With HSE06, we obtain for FePd2Zn [P4/mmm, tetragonal] (remark: doubtful: it includes the strain energy of another functional's geometry) an E_f of -0.51 eV atom⁻¹.
With PBEsol, we obtain for Cu2C2N2SeS [Pm, monoclinic] (remark: doubtful) a conduction-band effective mass of 1.71 m0.
With r2SCAN+rVV10, we obtain for the (001) facet of trirutile Li2GeF6 (8.8-Å-thick slab) an electron affinity of 1.45 eV.
With PBEsol, we obtain for the (11-20) facet of Ba2NH [P-3m1, trigonal] (9.6-Å-thick slab) an ionization potential of 1.99 eV.
Calculations on Sr substituting for Ca in CaYSc2Se4 [P2/m] (1 in 4) with PET-MAD-S 1.6 (machine-learned potential) yield a substitutional energy of 0.11 eV.
Calculations on the neutral Va_Te defect (site 6 of 6) in Cd7STe6 [R3m, rhombohedral] (periodic cell with 42 atoms) with mBEEF yield a calculated widest DOS gap near the Fermi level EF of 1.127 eV and a calculated ε(lowest unoccupied) − ε(highest occupied) of 1.127 eV.
With MACE-MPA-0 (machine-learned potential), we obtain for the neutral Va_Fe defect in Cu3FeSe4 [P-43m, cubic] (32-atom supercell, elemental reference states) a defect formation energy of 1.91 eV.
Calculations on Au substituting for Cd (site 2 of 3) in MgCd7O8 [P3m1] (1 in 21) with HSE06 yield a calculated widest DOS gap near the Fermi level EF of 1.165 eV, a calculated ε(lowest unoccupied) − ε(highest occupied) of 1.165 eV, a net spin magnetic moment per cell of 1 Bohr magnetons and a maximum local spin moment of 0.356 Bohr magnetons.
Calculations on the Ge_C defect in Hf4SiC2 [P2_1/m, monoclinic] (site fraction 1/8) with r2SCAN yield an a-axis length of 3.444 Å, a lattice constant b of 11.67 Å, a c lattice constant of 5.834 Å, an average distance from the dopant site to its 6 nearest neighbors of 2.544 Å and a volume change per atom of 3.796 %.
Calculations on the (100) facet of Pt4Pd4Bi [I4/mmm, tetragonal] (12.7-Å-thick slab) with HISS (remark: doubtful: it includes the strain energy of another functional's geometry) yield a surface energy of 1.59 J m⁻².
With HSE06, we obtain for the N_O defect in LaZrSbO6 [P312, trigonal] (doped with 5.56% nitrogen) an a-axis length of 5.426 Å, a c lattice constant of 5.157 Å, an average distance from the dopant site to its 2 nearest neighbors of 2.134 Å and a volume change per atom of 0.854 %.
With MACE-MPA-0 (machine-learned potential), we obtain for TiW2NbO8 [Imm2, orthorhombic] (remark: doubtful: it relaxed to a cell whose proportions differ from the given one's by over 8%; without LO-TO splitting) a highest phonon wavenumber at q = 0 (without LO–TO splitting) of 552 cm⁻¹.
With PBEsol, we obtain for Th2Ge [I4/mcm, tetragonal] a mean atomic volume of 26.7 Å3/atom.
Calculations on a thin film exposing the (101) face of W2Cr (around 12 Å thick, {310} surface in the parent cubic setting, substitutional Mo on the outermost W sites) with HSE06 yield an electron work function of 3.40 eV.
With PBEsol, we obtain for the In_Ge defect in IrCoGe2 [Fm-3m, cubic] (site fraction 1/16) (remark: doubtful: the average over energy may be far from the value at the Fermi level itself, and can even change the other way) a density of electronic states g(E) within roughly 0.4 eV on either side of the Fermi level of 0.636 states/eV per atom and a degree of spin polarisation around EF of -24.40 %.
With PBEsol, we obtain for the Al_Ga defect in Mg2RhGa [P6_3/mmc, hexagonal] (site fraction 1/8) a substitutional energy of -0.04 eV.
With r2SCAN, we obtain for the (010) facet of Ga3AlN2As2 [Cm, monoclinic] (7.1-Å-thick slab) a mean nearest-neighbour distance of 2.015 Å, a slab thickness between the outermost nuclei of 6.613 Å and a separation of the closest pair of atoms of 1.826 Å.
With BEEF-vdW, we obtain for the Si_Ge defect in ScAlGe [I4/mmm, tetragonal] (site fraction 1/10) (remark: doubtful: it includes the strain energy of another functional's geometry) a substitutional energy of 0.02 eV.
Calculations on InGaS3 [Cmc2_1, orthorhombic] with r2SCAN+D3(BJ) yield a conduction-band effective mass of 0.24 m0.
Calculations on the Mg_Zn defect in Ni6Zn2N [P4/mmm, tetragonal] (site fraction 1/8) with r2SCAN yield a substitutional energy of 0.04 eV.
Calculations on S substituting for P in Ga3AlP2As2 [Fmm2] (1 in 8) with r2SCAN yield a calculated widest DOS gap near the Fermi level EF of 1.452 eV and a calculated ε(lowest unoccupied) − ε(highest occupied) of 0.000 eV.
Calculations on the neutral Pd_Al defect (13-fold site) in LaRuPd2Al4 [R-3m, rhombohedral] (periodic cell with 32 atoms) with PBEsol yield a density of electronic states g(E) within roughly 0.4 eV on either side of the Fermi level of 0.437 states/eV per atom.
Calculations on a thin film exposing the (100) face of PtZn3 (roughly 8 angstroms thick) with r2SCAN (remark: doubtful) yield a density of electronic states g(E) within roughly 0.2 eV on either side of the Fermi level of 0.237 states/eV per atom.
With r2SCAN, we obtain for CoOs3Ga [Cm, monoclinic] an E_f of 0.21 eV atom⁻¹.
With SG4, we obtain for the (010) surface of InAl2N3 [Cc] (9.7 Å film) an electron affinity of 3.66 eV.
With HISS, we obtain for a thin film exposing the (110) face of HfAuAg (approx. thickness 8 Å, Cd instead of the outermost Ag) an electron work function of 4.55 eV.
With r2SCAN, we obtain for the (0001) facet of La2Pd6Al [R-3m, rhombohedral] (5.8-Å-thick slab) a mean nearest-neighbour distance of 2.581 Å, a slab thickness between the outermost nuclei of 3.473 Å and a separation of the closest pair of atoms of 2.460 Å.
Calculations on the (11-20) facet of Cs3GaF6 [R-3, rhombohedral] (6.7-Å-thick slab) with LDA yield an ionization potential of 6.52 eV.
Experimentally, undoped AgAlO2 (3-layer polytype, R-3m) has a band gap of 3.2 eV (powder, diffuse reflectance). Calculations on the Ir_Al defect in alpha-AgAlO2 (site fraction 1/7) with ωB97X yield a calculated widest DOS gap near the Fermi level EF of 7.211 eV and a calculated ε(lowest unoccupied) − ε(highest occupied) of 7.211 eV.
With PBEsol, we obtain for the Ta_Y defect in delafossite YCuO2 [R-3m, rhombohedral] (site fraction 1/7) (remark: doubtful) a substitutional energy of 4.83 eV.
Calculations on ordered Ta0.5Nb0.5W [P4/mmm, tetragonal] with TASK yield a density of electronic states g(E) within roughly 0.4 eV on either side of the Fermi level of 0.707 states/eV per atom.
With SOGGA, we obtain for the (010) surface of TlSbO4 [Cmmm] (10.8 Å film) an electron affinity of 6.97 eV.